## O6ScY3 [R-3, rhombohedral], at 8 gigapascals
HSE06+BSE results
binding energy of the lowest direct exciton: 0.774 eV
refractive index at 589 nm with excitons: 2.063

## IrO4Sr2 [I4/mmm, tetragonal]
r2SCAN+SOC results
density of states within about 0.2 eV of the Fermi level: 0.326 states/eV per atom
largest spin moment on one atom: 0.341 μB
largest orbital moment on one atom, in size: 0.046 μB
observed: IrO4Sr2 (I41/acd): ordered moment 0.208 μB (for Ir, at 4 K, by neutron diffraction, on a single crystal)